First-principles data

[r²SCAN] W2NbTaC3 (R3m, No. 160): unit-cell parameter a = 3.082 angstrom, cell length c = 30.21 angstrom, crystallographic density D_x = 13.59 g/cc, average nearest-neighbour interatomic distance = 2.159 angstrom
[r²SCAN] ordered Sn0.375Ge0.25Si0.375 (P3m1, No. 156), at p = 3 GPa: unit-cell parameter a = 4.080 angstrom, cell length c = 13.77 angstrom, crystallographic density D_x = 4.899 g/cc, average nearest-neighbour interatomic distance = 2.475 angstrom, shortest bond length from Sn to its first coordination sphere = 2.529 angstrom, maximum distance from Sn to its first-shell neighbors = 2.696 angstrom
[r²SCAN] SnGe12Si (R3m, No. 160), at p = 2 GPa: unit-cell parameter a = 4.012 angstrom, cell length c = 68.84 angstrom, crystallographic density D_x = 5.286 g/cc, average nearest-neighbour interatomic distance = 2.436 angstrom, shortest bond length from Ge to its first coordination sphere = 2.385 angstrom, maximum distance from Ge to its first-shell neighbors = 2.618 angstrom
[r²SCAN] Zr3Sb4 (I4/mmm, No. 139): unit-cell parameter a = 3.855 angstrom, cell length c = 22.42 angstrom, crystallographic density D_x = 7.580 g/cc, average nearest-neighbour interatomic distance = 2.967 angstrom
[r²SCAN] Al2Ti (Pmmn, No. 59), -1.5% isotropic strain within the (001) plane: unit-cell parameter a = 3.038 angstrom, unit cell dimension b = 3.711 angstrom, cell length c = 8.530 angstrom, crystallographic density D_x = 3.517 g/cc, average nearest-neighbour interatomic distance = 2.780 angstrom, shortest bond length from Ti to its first coordination sphere = 2.784 angstrom; vs expt.: unstrained Al2Ti (I41/amd): density = 3.512 g/cm³ (X-ray density)
[r²SCAN] Cu2O (Imma, No. 74), +1% isotropic strain within the (010) plane: unit-cell parameter a = 6.685 angstrom, unit cell dimension b = 7.457 angstrom, cell length c = 3.183 angstrom, crystallographic density D_x = 5.990 g/cc, average nearest-neighbour interatomic distance = 1.861 angstrom, shortest bond length from O to its first coordination sphere = 1.859 angstrom; vs expt.: unstrained Cu2O (phase not stated): density = 6 g/cm³ (cubic crystals)
[r²SCAN] Y2ScZn6Al6 (Fmmm), -2.4% uniaxial strain along [001]: unit-cell parameter a = 5.699 angstrom, unit cell dimension b = 11.08 angstrom, cell length c = 16.66 angstrom, crystallographic density D_x = 4.907 g/cc, average nearest-neighbour interatomic distance = 2.563 angstrom, shortest bond length from Y to its first coordination sphere = 3.018 angstrom
[r²SCAN] Ge2Sb2Se5 (Cm, No. 8), +0.5% strain applied along the [100] axis: unit-cell parameter a = 12.79 angstrom, unit cell dimension b = 5.706 angstrom
[HSE06] Sc2Te3 (Fddd, No. 70), at p = 1.5 GPa: unit-cell parameter a = 8.190 angstrom, unit cell dimension b = 11.58 angstrom, cell length c = 24.50 angstrom, crystallographic density D_x = 5.407 g/cc, average nearest-neighbour interatomic distance = 2.889 angstrom, shortest bond length from Sc to its first coordination sphere = 2.885 angstrom; vs expt.: Sc2Te3 (Fddd): a = 8.222, b = 11.629, c = 24.608 Å (298 K, diffraction, on the paper's own axes); Sc2Te3 (phase not stated) at ambient pressure: density = 5.29 g/cm³
[HSE06+D3] C6H6BIO2 (P-1, No. 2), at p = 1.5 GPa: unit-cell parameter a = 4.745 angstrom, unit cell dimension b = 6.959 angstrom, cell length c = 10.56 angstrom, crystallographic density D_x = 2.381 g/cc, average nearest-neighbour interatomic distance = 1.177 angstrom, shortest bond length from B to its first coordination sphere = 1.362 angstrom; vs expt.: C6H6BIO2 (P-1): a = 4.913, b = 7.259, c = 11.19 Å (single crystal, 193 K, single-crystal X-ray diffraction, on the paper's own axes)
[r²SCAN+D3(BJ)] ordered GaTe0.5Se0.5 (P6_3mc, No. 186): unit-cell parameter a = 3.918 angstrom, cell length c = 16.52 angstrom, crystallographic density D_x = 5.234 g/cc, average nearest-neighbour interatomic distance = 2.495 angstrom, shortest bond length from Te to its first coordination sphere = 2.619 angstrom, maximum distance from Te to its first-shell neighbors = 2.619 angstrom
[r²SCAN] Al2Ti4CN (P-31m, No. 162), at p = 5 GPa: unit-cell parameter a = 5.186 angstrom, cell length c = 13.46 angstrom, crystallographic density D_x = 4.312 g/cc, average nearest-neighbour interatomic distance = 2.254 angstrom, shortest bond length from Al to its first coordination sphere = 2.796 angstrom, maximum distance from Al to its first-shell neighbors = 2.995 angstrom; vs expt.: Ti2AlC0.5N0.5 (alloy, hexagonal, P63/mmc) at ambient pressure: density = 4.2 g/cm³ (polycrystal, experimental density)
[PBEsol] MnPbLi2Cl6 (P-1, No. 2), ferromagnetic alignment: unit-cell parameter a = 6.343 angstrom, unit cell dimension b = 6.343 angstrom, cell length c = 7.627 angstrom, crystallographic density D_x = 3.481 g/cc, average nearest-neighbour interatomic distance = 2.513 angstrom
[r²SCAN] ordered InP0.8Sb0.2 (I-4m2, No. 119), -0.75% strain applied along the [001] axis: unit-cell parameter a = 4.281 angstrom, cell length c = 29.89 angstrom, crystallographic density D_x = 4.968 g/cc, average nearest-neighbour interatomic distance = 2.593 angstrom, shortest bond length from Sb to its first coordination sphere = 2.766 angstrom, maximum distance from Sb to its first-shell neighbors = 2.766 angstrom
[PBEsol] HgAsP (C2, No. 5), -3.6% strain applied along the [010] axis: unit-cell parameter a = 6.842 angstrom, unit cell dimension b = 5.335 angstrom, cell length c = 7.392 angstrom, crystallographic density D_x = 7.752 g/cc, average nearest-neighbour interatomic distance = 2.474 angstrom, shortest bond length from Hg to its first coordination sphere = 2.834 angstrom
[r²SCAN] Mn3CrMo4 (P4/mmm, No. 123), +2% isotropic strain within the (001) plane (remark: doubtful): unit-cell parameter a = 3.094 angstrom, cell length c = 11.97 angstrom, crystallographic density D_x = 8.701 g/cc, average nearest-neighbour interatomic distance = 2.640 angstrom, shortest bond length from Cr to its first coordination sphere = 2.623 angstrom, maximum distance from Cr to its first-shell neighbors = 2.623 angstrom
[r²SCAN] TiTa2Ge6 (C222), +2.4% uniaxial strain along [001]: unit-cell parameter a = 4.918 angstrom, unit cell dimension b = 8.531 angstrom, cell length c = 6.928 angstrom, crystallographic density D_x = 9.661 g/cc, average nearest-neighbour interatomic distance = 2.700 angstrom, shortest bond length from Ge to its first coordination sphere = 2.692 angstrom
[r²SCAN] C4H7I2NS2 (Cc, No. 9), +2.4% strain applied along the [010] axis: unit-cell parameter a = 16.13 angstrom, unit cell dimension b = 6.133 angstrom, crystallographic density D_x = 2.509 g/cc, average nearest-neighbour interatomic distance = 1.410 angstrom, shortest bond length from N to its first coordination sphere = 1.321 angstrom, maximum distance from N to its first-shell neighbors = 1.463 angstrom; vs expt.: C4H7I2NS2 (Cc): a = 16.121, b = 5.95, c = 13.105 Å (293 K, X-ray diffraction, on the paper's own axes)
[PBEsol] ordered PtGe0.5Si0.5 (Pmma, No. 51): unit-cell parameter a = 4.898 angstrom, unit cell dimension b = 4.902 angstrom, cell length c = 5.009 angstrom, crystallographic density D_x = 13.56 g/cc, average nearest-neighbour interatomic distance = 2.483 angstrom
[PBEsol] Na2BrI (Imma): unit-cell parameter a = 8.724 angstrom, unit cell dimension b = 12.35 angstrom, cell length c = 8.726 angstrom, crystallographic density D_x = 3.573 g/cc, average nearest-neighbour interatomic distance = 3.046 angstrom, shortest Na–X distance (X any atom) = 3.002 angstrom
[PBEsol] In2Cu2Te3S (C2, No. 5): unit-cell parameter a = 13.44 angstrom, unit cell dimension b = 6.001 angstrom, cell length c = 6.019 angstrom, crystallographic density D_x = 5.899 g/cc, average nearest-neighbour interatomic distance = 2.445 angstrom, angle between the a and c axes of the conventional cell = 116.5 °
[PBEsol] VZr2HfN4 (Cm, No. 8): unit-cell parameter a = 5.458 angstrom, unit cell dimension b = 3.154 angstrom, cell length c = 10.30 angstrom, crystallographic density D_x = 8.898 g/cc, average nearest-neighbour interatomic distance = 2.197 angstrom, angle between the a and c axes of the conventional cell = 100.1 °
[HSE06] SnS (P21/m), +3% biaxial strain in the (010) plane: unit-cell parameter a = 4.468 angstrom, unit cell dimension b = 3.960 angstrom, cell length c = 6.178 angstrom, crystallographic density D_x = 4.811 g/cc, average nearest-neighbour interatomic distance = 2.632 angstrom, shortest bond length from S to its first coordination sphere = 2.632 angstrom; vs expt.: unstrained SnS (Pnma): density = 5.08 g/cm³ (288 to 298 K)
[r²SCAN] LaCu3P2 (P-3m1): unit-cell parameter a = 4.030 angstrom, cell length c = 6.834 angstrom, crystallographic density D_x = 6.762 g/cc, average nearest-neighbour interatomic distance = 2.513 angstrom